DFT results

Sr2SH2 [I4/mmm], using the Ba2SH2 cell parameters by PET-MAD-S 1.6 (machine-learned potential) (remark: without LO-TO splitting) => top optical phonon 863 cm-1
TaTiBa2O6 [Fm-3m] by SevenNet-0 (machine-learned potential) => longitudinal speed of sound in a polycrystal 5.986 km/s, transverse speed of sound in a polycrystal 3.313 km/s, elastic Debye temperature 459.0 K
BiPd4Zr3As3 [I222] by PET-OMAD-S (machine-learned potential) => transverse speed of sound in a polycrystal 2.054 km/s, elastic Debye temperature 249.7 K
Ta2YLaO8 [P2], -2.4% biaxial strain parallel to (001) by DD-RSH-CAM => calculated band gap 6.84 eV
SrGeCl6 [Fm-3m] by DFT (PBEsol) (remark: without LO-TO splitting) => top optical phonon 335 cm-1
ordered Ba1.5Sr0.5HfSe0.5S3.5 [P1] by MACE-MPA-0 (machine-learned potential) => shear modulus (Hill average) 11.50 GPa, Young's modulus (Hill average) 30.37 GPa, highest zone-centre vibration of the computed cell 379.1 cm⁻¹, energy of mixing from Ba3SrHf2S8 and Ba3SrHf2Se8 in the C2 structure 8.972 meV/atom, Poisson's ratio (Hill average) 0.320, longitudinal speed of sound in a polycrystal 3.148 km/s
MoW5N6 [P-62m] by HSE06 hybrid DFT => density of states within about 0.4 eV of the Fermi level 0.379 states/eV per atom
SnCoF6 [R-3] by r2SCAN meta-GGA (remark: doubtful: two programs disagree under PBEsol) => lattice constant a 5.170 Å; vs measured: a = 5.21 Å (powder, uncertain last digit)